Computed values

## Lu2SiSe (space group P4/mmm)
LDA results
V/N: 21 A^3/atom

## ScCu4Al (space group F-43m)
MS-B86bl results
DOS near EF (about ±0.2 eV): 0.161 states/eV per atom

## Cu3InSb2 (space group I4/mmm)
HSE results
formation energy per atom: 0.1 eV/atom

## Ag2GaBSe2S2 (space group C2)
r²SCAN results
V/N: 20 A^3/atom

## TaMoNiPt (space group Pmmm)
r²SCAN results
calculated density: 15.08 g cm⁻³
mean nearest-neighbor separation: 2.708 Å
unit-cell edge length a: 3.802 Å
b-axis lattice constant: 3.857 Å
length of lattice vector c: 3.985 Å
mean distance d_avg of the 12 nearest atoms from the Ni site: 2.745 Å

## Mo3Rh (space group Pm-3n)
r2SCAN+SOC results
DOS near EF (about ±0.2 eV): 1.245 states/eV per atom

## TaNb3Mo3Al (space group R3)
GGA-PBEsol results
remark: without LO-TO splitting
ω_max(Γ): 314 cm⁻¹

## Y3Co2Ga (space group P4/mmm), -0.75% biaxial strain in the (001) plane
GGA-PBEsol results
V/N: 19 A^3/atom

## cubic perovskite KTaO3, +2.4% uniaxial strain along [001]
LAK results
calculated lowest direct bandgap: 3.376 eV
experimental value: unstrained KTaO3 (Pm-3m): smallest direct gap 4.35 eV (single crystal, spectroscopic ellipsometry)

## MgHfO3 (space group R-3)
r²SCAN results
remark: doubtful
reciprocal of the direction-averaged inverse hole effective mass: 2.159 m_e

## Ta2WMoN4 (space group Pmm2)
TM results
formation energy per atom: -0.8 eV/atom

## Zr4BN3 (space group Pm-3m)
r²SCAN results
formation energy per atom: -1.7 eV/atom